First-principles data

| compound | space group | system | method | remark | result | lab value |
|---|---|---|---|---|---|---|
| Rb2K2ZnBi2 intermetallic | R-3m | on the lattice of Cs2K2ZnBi2 | DFT (PBEsol) | - | compression modulus 10 GPa | - |
| TlSrF3 | Pm-3m | - | DFT (r2SCAN) | doubtful: two programs disagree under PBEsol | ΔE_f -3.16 eV per atom | - |
| bismuth tantalate | C2/m | - | r²SCAN+D3(BJ) | - | crystal density 8.876 g cm⁻³; mean NN distance 2.046 Å; cell parameter a 10.54 Å; unit cell dimension b 3.245 Å; cell parameter along the c axis 6.053 Å; ∠(a, c) of the conventional cell 124.9 deg | BiTaO4 (phase not stated): density = 9.149 g/cm³ (from XRD lattice parameters) |
| Ge6S2Se3SnTe2 | Imm2 | at 4 GPa | DFT (r2SCAN) | - | average volume per atom 22.6 Å3/atom | - |
| Ge | C2/m | - | Tersoff (force field) | - | average volume per atom 24.0 Å3/atom | Ge (Fd-3m): volume = 22.63 Å³/atom (diffraction) |
| Au6In | R-3 | - | hybrid DFT (HSE06) | - | average volume per atom 18.2 Å3/atom | - |
| titanium niobium tin sulfide (TiNbSn2S8) | P2/m | - | BEEF-vdW | doubtful: it includes the strain energy of another functional's geometry | ΔE_f -0.75 eV per atom | - |
| silver indium sulfide | Amm2 | - | DFT (r2SCAN) | - | calculated bandgap energy 0.00 eV | AgInS2 (phase not stated): band gap = 1.95 eV |
| platinum germanide (PtGe4) | P3_121 | - | DFT (LDA) | - | calculated bandgap energy 0.00 eV | - |
| CI2OS | P2_1/c | - | r²SCAN+D3(BJ) | without LO-TO splitting | highest-frequency Γ mode without LO–TO splitting 1820 cm-1 | - |
| In2O3 | C2/m | at 10 GPa | DFT (PBEsol) | - | average volume per atom 11.7 Å3/atom | In2O3 (R-3c) at ambient pressure: volume = 12.61 Å³/atom (diffraction) |
| beryllium mercury zinc telluride (BeHg2ZnTe4) | P-4m2 | - | DFT (r2SCAN) | - | average volume per atom 30.2 Å3/atom | - |
| Fe2PtPdNi4 intermetallic | P4/mmm | - | HSE03 | - | magnetic moment per atom 1.39 μB/atom | - |
| LaLuO3 | P2/c | - | SevenNet-0 (machine-learned potential) | - | ΔE_f -3.53 eV per atom | - |
| LuNi2 Laves phase | - | - | DFT (r2SCAN) | - | Poisson's ratio from the Hill-averaged bulk and shear moduli 0.318; isotropic aggregate V_P 4.435 km s⁻¹; speed of sound (shear waves, polycrystal) 2.292 km s⁻¹; Debye characteristic temperature from elastic data 314.7 K | LuNi2 (F-43m): Debye temperature = 278 K (polycrystal, calorimetric, Cp/T against T² below 4 K) |
| YC | Fm-3m | - | DFT (PBEsol) | - | average volume per atom 15.9 Å3/atom | - |